Benchmark for NaMnAs (P4/nmm)

Volume
- calculated, MACE-MPA-0+D3(BJ) (machine-learned potential): 17.78 Å³/atom
- calculated, DFT-HSE06: 21.37 Å³/atom
- calculated, r²SCAN+rVV10: 20.16 Å³/atom
- calculated, r²SCANh: 20.96 Å³/atom
- calculated, PET-OMat-S (machine-learned potential): 18.62 Å³/atom
- calculated, MACE-MPA-0 (machine-learned potential): 19.5 Å³/atom
- calculated, DFT-PBE: 19.95 Å³/atom
- calculated, DFT-PBEsol: 19.01 Å³/atom
- calculated, revPBE: 20.83 Å³/atom
- calculated, DFT-r2SCAN: 20.49 Å³/atom
- calculated, DFT (LDA): 18.2 Å³/atom
- expt.: 20.87 Å³/atom (diffraction)

Density
- calculated, DFT-PBE: 4.23 g/cm³
- calculated, DFT-r2SCAN: 4.13 g/cm³
- calculated, DFT-HSE06: 3.96 g/cm³
- calculated, r²SCANh: 4.04 g/cm³
- calculated, r²SCAN+rVV10: 4.2 g/cm³
- calculated, DFT-PBEsol: 4.448 g/cm³
- expt.: 4.09 g/cm³ (Cu2Sb type, measured density)

Lattice constant a
- calculated, DFT-PBE: 4.106 Å
- calculated, DFT-PBEsol: 4.029 Å
- expt.: 4.199 Å (powder, 14 K, neutron diffraction)
- expt.: 4.206 Å (neutron powder diffraction)
- expt.: 4.213 Å (high-resolution X-ray diffraction)

Lattice constant c
- calculated, DFT-PBE: 7.099 Å
- calculated, DFT-PBEsol: 7.032 Å
- expt.: 7.096 Å (high-resolution X-ray diffraction)
- expt.: 7.082 Å (powder, 14 K, neutron diffraction)